First-principles data

Calculations on Hg₄ScY (space group P1̄, No. 2) with GAM (remark: doubtful: the cells may differ in a second way, such as a distortion that only some of them made, so their differences needn't come from the stated change) yield a mean density of states in a window of roughly ±0.4 eV centred on EF of 0.750 states/eV per atom. With SOGGA, we obtain for trirutile O₆V₂W a mean density of states in a window of roughly ±0.4 eV centred on EF of 0.514 states/eV per atom, a spin polarization P close to the Fermi level of 77.29 % and a largest single-site spin moment (m_max) of 1.691 μ_B. As measured, O6V2W (P42/mnm) has an ordered moment of 0.9 μB (for V, neutron powder diffraction).